Simulation summary

| Crystal | Space group | System | Theory | Remark | Result | experiment |
|---|---|---|---|---|---|---|
| PtTa | Pmma, no. 51 | neutral vacant tantalum site (Va_Ta) (site 2 of 2), 24-atom simulation cell | DFT (PBEsol) | - | electronic density of states near the Fermi level (within about 0.4 eV) 0.610 states/eV per atom | - |
| SrPt2Si | P6222 | (11-20) surface, 7.2 Å film | HSE12s | - | electronic density of states near the Fermi level (within about 0.2 eV) 0.447 states/eV per atom | - |
| Al9NiPt5 | P3m1, no. 156 | neutral vacant aluminum site (Va_Al) (site 8 of 9), 45-atom cell, chemical potentials of the pure elements | optB86b-vdW | doubtful: it includes the strain energy of another functional's geometry | formation energy 2.69 eV | - |
| L10 RhV | - | (101) slab, 10.8 Å thick film | MS-B86bl | doubtful: the cells may differ in a second way, such as a distortion that only some of them made, so their differences needn't come from the stated change | WF 4.33 eV | - |
| SrBa2NSb | P4/mmm | - | vdW-DF2 | - | compression modulus 38 GPa | - |
| Yb5Cu2Cd | Fmmm | Ta substituting for Yb (3-fold site), 1 in 20 | r2SCAN meta-GGA | doubtful | electronic density of states near the Fermi level (within about 0.4 eV) 0.650 states/eV per atom | - |
| Pd2SrAs3P | Imm2, no. 44 | - | MACE-MPA-0 (machine-learned potential) | - | enthalpy of formation -0.48 eV/atom | - |
| ordered Ge0.875Si0.125 | P2_1/m, no. 11 | - | r2SCAN meta-GGA | - | theoretical width of the largest electronic gap close to EF 0.205 eV; theoretical ε(lowest unoccupied) − ε(highest occupied) 0.205 eV | - |
| Au6Pd3Mn2 | C2/m, no. 12 | (001) slab, 9.8 Å thick film | DFT (PBEsol) | - | theoretical band gap Eg 0.00 eV | - |
| Ga2Cu2S3Te | C2, no. 5 | lead substitutional on gallium (Pb_Ga), 1/8 substitution | r2SCAN meta-GGA | - | length of lattice vector a 12.42 angstrom; cell length b 5.522 angstrom; cell length c 5.517 angstrom; average bond length at the dopant site (4 nearest neighbors) 2.780 angstrom; relative variation of the volume per atom 2.758 % | - |
| GaMnMg2N4 | Pmn2_1, no. 31 | (010) slab, 11.4 Å thick film | HISS | doubtful: it includes the strain energy of another functional's geometry | surface energy γ 1.38 J/m2 | - |
| CoPdNi2 | P4/mmm | (110) surface, 9.1 Å film | HSE12s | - | theoretical band gap Eg 0.00 eV | - |
| ScPt5P | P4/mmm | neutral Pt-on-Sc antisite, 28-atom cell, from the pure elements | PET-MAD-S 1.6 (machine-learned potential) | - | formation energy 4.98 eV | - |
| ScZrSnC | P-6m2 | (11-20) surface, 6.7 Å film | HSE06 hybrid DFT | - | theoretical band gap Eg 0.00 eV | - |
| Ni5Zn2As | I4/mmm | (100) surface, 9.0 Å film | HSE06 hybrid DFT | - | electronic density of states near the Fermi level (within about 0.2 eV) 0.414 states/eV per atom | - |
| Ru2Co3Rh3 | P2/m, no. 10 | - | SevenNet-0 (machine-learned potential) | - | S-wave velocity of the polycrystalline material 2.155 km/s; θD from elastic constants 309.8 K | - |
| PtRu2Sc3 | P4/mmm, no. 123 | (101) slab, 12.2 Å thick film | HSEsol | - | electronic density of states near the Fermi level (within about 0.2 eV) 0.341 states/eV per atom | - |
| Pt3SnZrSe10 | P3m1, no. 156 | bromine substitutional on selenium (Br_Se) (site 7 of 10), 1/30 substitution | GFN1-xTB (tight binding) | - | electronic density of states near the Fermi level (within about 0.4 eV) 0.403 states/eV per atom | - |
| Y2PTe | R-3m, no. 166 | (11-20) slab, 4.1 Å thick film | r2SCAN+SOC | doubtful: it includes the strain energy of another functional's geometry | surface energy γ 1.03 J/m2 | - |
| Al4Pt2Ru | C2/m, no. 12 | - | DFT (PBEsol) | - | electronic density of states near the Fermi level (within about 0.4 eV) 0.292 states/eV per atom | - |
| AlCu3S4 | I-42m, no. 121 | phosphorus substitutional on sulfur (P_S), 1/16 substitution | PBEsol+DMFT | - | largest local d moment surviving at long times in the paramagnet 0.036 μ_B; largest instantaneous d-shell magnetic moment 0.524 μ_B | - |
| ThPtAl | P-62m | (10-10) surface, 18.7 Å film | r2SCAN meta-GGA | - | surface energy γ 1.56 J/m2 | - |
| PtTiSr2O6 | I4/m, no. 87 | - | DFT (PBEsol) | - | enthalpy of formation -2.44 eV/atom | - |
| Mn2CaNAs | Cmcm, no. 63 | - | r2SCAN0 | - | theoretical width of the largest electronic gap close to EF 2.478 eV; theoretical ε(lowest unoccupied) − ε(highest occupied) 2.478 eV; maximum site-projected spin moment 3.742 μ_B | - |
| PdNa2Se2 | Cmc2_1, no. 36 | (100) slab, 3.7 Å thick film | HSE06 hybrid DFT | - | theoretical band gap Eg 2.06 eV | - |
| Au2NiMo | P4mm, no. 99 | (110) slab, 3.9 Å thick film | r2SCAN meta-GGA | - | average nearest-neighbor distance 2.550 angstrom; extent of the slab's atomic coordinates along the surface normal 2.187 angstrom; shortest nearest-neighbor distance 2.403 angstrom | - |
| Ga2InP2As | P3m1, no. 156 | selenium substitutional on arsenic (Se_As) (site 2 of 2), 1/6 substitution | r2SCAN+D3(BJ) | doubtful: it includes the strain energy of another functional's geometry | substitution energy E_sub 0.62 eV | - |
| scrutinyite-type SnO2 | - | gold substitutional on tin (Au_Sn), 12.5% Au substitution | r2SCAN meta-GGA | doubtful | theoretical width of the largest electronic gap close to EF 0.614 eV | SnO2 (Pbcn): band gap 3.74 eV (film, optical transmission) |
| WLi2O4-IV | - | - | sX-LDA | - | theoretical band gap Eg 4.89 eV | WLi2O4 (R-3): optical gap 3.5 eV (indirect-transition Tauc fit, Kubelka-Munk Tauc plot) |
| Cu3NiPt2 | - | (001)-oriented slab, ≈11-Å-thick layer with the outermost Cu substituted by Fe, indices in the ordered crystal's lattice basis | DFT (PBEsol) | - | maximum site-projected spin moment 3.184 μ_B | - |
| CoCs2F6 | Fm-3m, no. 225 | - | r2SCAN meta-GGA | - | length of lattice vector a 8.911 angstrom | a = 8.905 Å |
| ordered CdS0.25Te0.75 | Pmm2, no. 25 | aluminum substitutional on cadmium (Al_Cd) (next to 4 Te), 1/16 substitution | DFT (PBEsol) | - | substitution energy E_sub 0.53 eV | - |